First-principles data

inverse Heusler Mn2RuSi was studied in MACE-MPA-0 (machine-learned potential), where its volume per atom equals 12.1 Å^3/atom.
Experimentally, GaAs (F-43m) has a volume of 22.59 Å³/atom (diffraction). Within vdW-DF-cx, zinc-blende gallium(III) arsenide is found to have a volume per atom of 23.5 Å^3/atom.
Experimentally, PtP2 (Pa-3) has a volume of 15.40 Å³/atom (diffraction). Within DFT (r2SCAN), pyrite platinum diphosphide is found to have a volume per atom of 15.6 Å^3/atom.
When InSb (F-43m) is measured, the volume is 33.98 Å³/atom (diffraction). Within PET-OMat-S (machine-learned potential), zinc-blende InSb [F-43m] is found to have a volume per atom of 36.5 Å^3/atom.
TaNbN2 [P-6m2] was studied in DFT (PBEsol), where its volume per atom equals 10.4 Å^3/atom.
Within PET-MAD-S 1.6 (machine-learned potential), Ga2CS [R3m] is found to have a volume per atom of 16.0 Å^3/atom.
Within DFT (PBE), Cu3HfSb2 [P4mm] is found to have a volume per atom of 18.5 Å^3/atom.
Within MACE-MPA-0 (machine-learned potential), MgCd3Zn2O6 [P3m1] is found to have a volume per atom of 11.7 Å^3/atom.
TiNbO4 [I-4m2] was studied in DFT (PBE), where its volume per atom equals 12.6 Å^3/atom.
BaSrHfTiO6 [F-43m] was studied in PW91, where its volume per atom equals 13.6 Å^3/atom.
Tl2WCl6 [Fm-3m] was studied in DFT (PBE), where its volume per atom equals 28.4 Å^3/atom.
Experimentally, ZrO2 (Pca21) has a volume of 11.28 Å³/atom (diffraction). Within DFT (PBEsol), ferroelectric orthorhombic zirconium oxide is found to have a volume per atom of 11.2 Å^3/atom.
Within DFT (PBEsol), Ta6Mo [C2/m] is found to have a volume per atom of 17.3 Å^3/atom.
NaLiTaNbO6 [R3] was studied in MACE-MPA-0 (machine-learned potential), where its volume per atom equals 11.8 Å^3/atom.
PdNiGaAl [P4mm] was studied in PET-OMat-S (machine-learned potential), where its volume per atom equals 13.5 Å^3/atom.
Experiment gives GaP (F-43m) a volume of 20.24 Å³/atom (diffraction). Within DFT (PBE), zinc-blende gallium(III) phosphide is found to have a volume per atom of 21.3 Å^3/atom.